Computed values

At the PET-OMAD-S (machine-learned potential) level, Mg2ScPd2 in P-3m1 shows a B0 of 80 GPa.
According to hybrid DFT (HSE06), the (101) surface of NbPd2Al3 in P4/mmm (11.3 Å film) (remark: doubtful: it includes the strain energy of another functional's geometry) has a γ_surf of 1.90 J m⁻².
According to optB88-vdW, the Ca2In2Bi3 (001) surface in C2/m (10.5 Å film) (remark: doubtful: it includes the strain energy of another functional's geometry) has a γ_surf of 0.42 J m⁻².
At the MACE-MPA-0 (machine-learned potential) level, CaPdSeO6 in P312 shows a C44 of 36.14 GPa, a Voigt-Reuss-Hill Poisson ratio ν_VRH of 0.289, a polycrystalline P-wave velocity of 5.982 km/s, a speed of sound (shear waves, polycrystal) of 3.260 km/s and a θD^el of 464.1 K.
Experiment gives PtS2 (1T layered, P-3m1) a band gap of 1.03 eV (few layers, film, 3.8 nm, 77 K, STS). According to LDA (VWN), an atomically thin sheet of PtS2 (platinum disulphide) in P63mc (1 layer) has a calculated band gap of 1.74 eV.
At the DD-RSH-CAM level, a neutral Cd-on-Mg antisite in Mg2Cd3ZnTe6 in P-4m2 (24-atom cell) shows a calculated widest gap in the density of states around EF of 2.360 eV and a calculated HOMO-LUMO energy gap ΔEHL of 2.360 eV.
According to DFT (LDA), TiVAs in P4/nmm has a density of states within about 0.2 eV of the Fermi energy of 0.834 states/eV per atom.
According to DFT-PBEsol, CaAg2Sn in Pmmn has an E_f of -0.38 eV atom⁻¹.
At the WC level, P incorporated on the As sublattice (PAs) in Sc3AsS2 in C2/m (1 in 5) (remark: doubtful: it includes the strain energy of another functional's geometry) shows a substitution energy of -0.47 eV.
According to r²SCAN+rVV10, the V2Mn3CoSi2 (11-20) surface in R3m (9.9 Å film) (remark: doubtful) has an E_vac − EF of 4.87 eV.
At the AM05 level, a neutral Sn-on-Au antisite defect (SnAu) in SrAu4Sn in F-43m (24-atom cell, from the pure elements) (remark: doubtful: it includes the strain energy of another functional's geometry) shows a ΔEf of -0.10 eV.
At the DFT-PBEsol level, Al substituting for Zn (next to 4 Te) in Zn5SSe2Te2 in I-4m2 (1 in 15) shows a substitution energy of 1.29 eV.
At the rev-vdW-DF2 level, the LaPtGa2Al (100) surface in Imm2 (4.3 Å film) (remark: doubtful: it includes the strain energy of another functional's geometry) shows a γ_surf of 1.39 J m⁻².
According to optB88-vdW, Ga13Pb2As12Sb3 in Cm (far pair) has a calculated HOMO-LUMO energy gap ΔEHL of 0.000 eV.
According to DFT (r2SCAN), CsRbPtC2 in P3m1 has a calculated band gap of 1.34 eV.
According to DFT-PBEsol, a neutral vacant Bi site (VBi) (site 2 of 2) in FeCuBi2O6 in R3 (40-atom cell) (remark: not the ground state) has a total spin moment ms of the cell of 9 Bohr magnetons and a highest spin moment of any atom of 2.213 Bohr magnetons.
According to hybrid DFT (HSE06), a neutral Sc-on-Tl antisite defect (ScTl) (site 2 of 2) in ScTl2InBr6 in R3 (30-atom cell) has a calculated widest gap in the density of states around EF of 1.425 eV, a calculated HOMO-LUMO energy gap ΔEHL of 0.429 eV, a total spin moment ms of the cell of 2 Bohr magnetons and a highest spin moment of any atom of 0.726 Bohr magnetons.
At the mTASK level, the (11-20) surface of AgAlSe2 in P3m1 (7.4 Å film) shows an IP of 5.92 eV.
At the DFT (r2SCAN) level, MnCo4Ga5 in P4/mmm (remark: doubtful) shows a C44 of 109.0 GPa, a Voigt-Reuss-Hill Poisson ratio ν_VRH of 0.332, a polycrystalline P-wave velocity of 5.024 km/s, a speed of sound (shear waves, polycrystal) of 2.522 km/s and a θD^el of 367.3 K.
According to DFT (r2SCAN), Sn incorporated on the Pt sublattice (SnPt) in PtMn in P4/mmm (1 in 16) has a total spin moment ms of the cell of 0.000 Bohr magnetons.
According to DFT (r2SCAN), Si substituting for Sn (5-fold site) in Ba2Pd4AuSn3 in P-4m2 (16.7% Si) has a density of states within about 0.4 eV of the Fermi energy of 0.488 states/eV per atom.
At the TM level, P incorporated on the Se sublattice (PSe) in ordered In0.5Al0.5Se in I4/mcm (1 in 16) shows a density of states within about 0.4 eV of the Fermi energy of 0.208 states/eV per atom.
According to TASK, ThBrCl in P21/m (remark: doubtful) has a density of states within about 0.2 eV of the Fermi energy of 0.408 states/eV per atom.
According to LC-ωPBE, GaAl3P2As2 in Amm2 has a θD^el of 468.2 K.
Experimentally, undoped NiO (R-3m) has a band gap of 3.5 eV (4 K, optical reflectivity). At the DSH level, vanadium incorporated on the Ni sublattice in NiO (nickelous oxide) in R-3m (1 in 26) shows a calculated widest gap in the density of states around EF of 3.528 eV, a calculated HOMO-LUMO energy gap ΔEHL of 0.915 eV, a total spin moment ms of the cell of 1 Bohr magnetons and a highest spin moment of any atom of 2.329 Bohr magnetons.
According to hybrid DFT (HSE06), a neutral B interstitial in Hf4NO in P-1 (36-atom cell) has a density of states within about 0.4 eV of the Fermi energy of 0.326 states/eV per atom.
At the hybrid DFT (HSE06) level, neutral interstitial Zn (Zn_i) in SrAu10Zn2 in P-1 (26-atom cell, from the pure elements) (remark: doubtful: it includes the strain energy of another functional's geometry) shows a ΔEf of 0.89 eV.
When CdS (P63mc) is measured, the refractive index is 2.5 (average index). According to DFT-PBEsol, rock-salt cadmium monosulfide has an optical absorption threshold at 10 per micron of 2.526 eV, a reflectance (589 nm) of 32.22 %, an index of refraction at 589 nm of 3.620, a 589 nm extinction coefficient of 0.128, an index of refraction at 193 nm of 1.410 and a 193 nm extinction coefficient of 1.954.
According to PBEsol+DMFT, Al incorporated on the Zn sublattice (AlZn) in AgZn2MnS4 in I-42m (1 in 8) has a maximum long-time d-shell magnetic moment in the paramagnetic phase of 4.296 Bohr magnetons and a largest instantaneous d-electron local moment of 4.374 Bohr magnetons.
At the hybrid DFT (HSE06) level, the Au4Cu (101) surface in I4/mmm (5.7 Å film) shows an E_vac − EF of 4.94 eV.
At the r²SCAN+D3(BJ) level, a neutral Pt-on-Te antisite (site 2 of 2) in Pt2Se3Te in P3m1 (36-atom cell, from the pure elements) shows a ΔEf of 0.95 eV.
According to PET-MAD-S 1.6 (machine-learned potential), GaAlAsSb in R3m (remark: without LO-TO splitting) has a highest Γ-point phonon frequency of 366 1/cm.